## cubic KO3Ta (Pm-3m), -2.4% uniaxial strain parallel to [001]
PBEsol0 results
calculated direct gap E_g,dir: 4.869 eV
measured: unstrained KO3Ta (Pm-3m): smallest direct gap = 4.35 eV (single crystal, spectroscopic ellipsometry)

## trigonal Hf2S10Sn3 (P-3m1), applied [11-20]–[0001] shear of +3.6%
rVV10 results
calculated direct gap E_g,dir: 1.452 eV